Computed values

[PET-MAD-S 1.6 (machine-learned potential)] hexagonal GeIrSi in P6₃/mmc, no. 194: atomic volume = 14.6 A^3/atom
[MACE-MPA-0 (machine-learned potential)] tetragonal O₅Te₂Ti₂Y₂ in I4/mmm, no. 139, pressurized to 4 GPa: atomic volume = 16.9 A^3/atom
[DFT (PBEsol)] InGa2N3 in P3m1: atomic volume = 12.7 A^3/atom
[DFT (PBEsol)] cubic Ca₂O₆SnZr in Fm3̄m, no. 225, pressurized to 15 GPa: atomic volume = 12.4 A^3/atom
[PET-OMat-S+D3(BJ) (machine-learned potential)] monoclinic AsIn₃P₂ in Cc, no. 9, +0.5% [001] uniaxial strain: atomic volume = 26.6 A^3/atom
[DFT (PBEsol)] tetragonal CdF₄Sr in P4/nmm, no. 129: atomic volume = 14.4 A^3/atom
[PET-OMat-S (machine-learned potential)] trigonal CNNb₂ in P3m1, no. 156, -2% [11̄00] uniaxial strain: atomic volume = 13.9 A^3/atom
[r2SCAN meta-GGA] tetragonal NbO₆Sr₂Zr in P4/mmm, no. 123, initialized in the P4mm phase: atomic volume = 13.7 A^3/atom
[DFT (PBE)] HfVZr2S8 in C2/m: atomic volume = 22.3 A^3/atom
[r2SCAN meta-GGA] CoNi4Si10 in I4/m, -1% biaxial strain in the (001) plane: atomic volume = 12.7 A^3/atom
[GFN1-xTB (tight binding)] trigonal C₄Ge₄Si₇Sn in P3m1, no. 156: atomic volume = 17.0 A^3/atom
[MACE-MPA-0 (machine-learned potential)] cubic GeIn in Pm3̄m, no. 221: atomic volume = 23.0 A^3/atom
[CHGNet 0.3.0 (machine-learned potential)] Ag, pressurized to 3 GPa: atomic volume = 17.3 A^3/atom [experimental value: Ag (Fm-3m) at ambient pressure: volume = 16.87 Å³/atom (diffraction)]
[PET-MAD-S 1.6 (machine-learned potential)] tetragonal AlGa₃P₄ in P4̄m2, no. 115: atomic volume = 20.3 A^3/atom
[DFT (PBE)] hexagonal CuIr in P6̄m2, no. 187: atomic volume = 13.6 A^3/atom
[optB88-vdW] trigonal Ge₃SnZr₄ in P3m1, no. 156: atomic volume = 22.6 A^3/atom
[r2SCAN meta-GGA] tetragonal BaO₄PbTi in I4mm, no. 107: atomic volume = 15.0 A^3/atom
[DFT (PBEsol)] orthorhombic Ba₂O₄Si, pressurized to 6 GPa: atomic volume = 14.6 A^3/atom [experimental value: Ba2O4Si (Pnma) at ambient pressure: volume = 15.84 Å³/atom (diffraction)]
[DFT (PBE)] monoclinic Bi₅Pd₃Rh₃Sb in Cm, no. 8: atomic volume = 22.1 A^3/atom
[PET-MAD-S 1.6 (machine-learned potential)] hexagonal MoP in P6₃/mmc, no. 194: atomic volume = 14.4 A^3/atom [experimental value: MoP (P-6m2): volume = 14.35 Å³/atom (diffraction)]
[DFT (PBE)] ScGe2NbO6 in Amm2: atomic volume = 14.0 A^3/atom
[PET-OMat-S+D3(BJ) (machine-learned potential)] GaBNP in P-6m2, -1% biaxial strain in the (0001) plane: atomic volume = 15.3 A^3/atom
[PET-OMat-S (machine-learned potential)] monoclinic CrInO₈V₂ in C2/m, no. 12, biaxially strained by -2% in the (001) plane: atomic volume = 13.0 A^3/atom
[SevenNet-l3i5 (machine-learned potential)] ZnSnO3 in R32, -1.2% biaxial strain in the (0001) plane: atomic volume = 11.8 A^3/atom
[DFT (PBE)] monoclinic Ge₂Ni₃Pt₅Si₆ in Pm, no. 6, +2.4% [100] uniaxial strain: atomic volume = 14.7 A^3/atom
[DFT (PBEsol)] monoclinic O₈Si₃Zr in P2/m, no. 10: atomic volume = 9.0 A^3/atom
[PET-OMat-S (machine-learned potential)] monoclinic Al₆Cu₂IrMn₃ in P2/m, no. 10, pressurized to 4.5 GPa: atomic volume = 12.9 A^3/atom
[PBE+D3(BJ)] monoclinic GeSe₆Sn₂ in C2/m, no. 12, biaxially strained by -2.4% in the (001) plane: atomic volume = 23.9 A^3/atom
[LDA+U] tetragonal CaO₆SrZr₂ in P4/mmm, no. 123: atomic volume = 13.6 A^3/atom
[r²SCAN+D3(BJ)-ATM] cubic MgTe in Fm3̄m, no. 225, relaxed from P3121: atomic volume = 25.9 A^3/atom [experimental value: MgTe (P63mc): volume = 32.42 Å³/atom (diffraction)]
[MACE-MPA-0 (machine-learned potential)] trigonal CN₂Nb₂Ti in P3̄m1, no. 164: atomic volume = 10.6 A^3/atom
[rVV10] hexagonal BrNOs in P6̄m2, no. 187: atomic volume = 15.4 A^3/atom